DFT results

DFT-r2SCAN run on Al3GaBAs5 in R3m, Si substituting for Ga, substituted fraction x = 1/4 finished: lattice parameter a = 3.906 angstrom, c-axis length = 47.66 angstrom, ⟨d⟩ from the doped site to its 4 NNs = 2.374 angstrom, relative change in mean atomic volume = -0.480 %
DFT-r2SCAN run on quadruple perovskite Mn7BiO12 in Cm finished: lattice parameter a = 10.53 angstrom, b lattice parameter = 7.449 angstrom, c-axis length = 7.449 angstrom; vs observed: a = 7.545, c = 7.536 Å (monoclinic quadruple perovskite, 300 K, Im setting, neutron powder diffraction, on the paper's own axes)
DFT-r2SCAN run on Al2Ga5N7 in Imm2, As substituting for N (site 4 of 4), doped with 2.86% arsenic finished: lattice parameter a = 3.176 angstrom, b lattice parameter = 22.26 angstrom, c-axis length = 4.490 angstrom, ⟨d⟩ from the doped site to its 4 NNs = 2.256 angstrom, relative change in mean atomic volume = 2.172 %
DFT-r2SCAN run on NiV in Cmmm finished: lattice parameter a = 6.376 angstrom, b lattice parameter = 5.967 angstrom, c-axis length = 2.474 angstrom, ρ = 7.735 g cm⁻³, average nearest-neighbour interatomic distance = 2.454 angstrom, average distance between Ni and its 13 nearest neighbours = 2.626 angstrom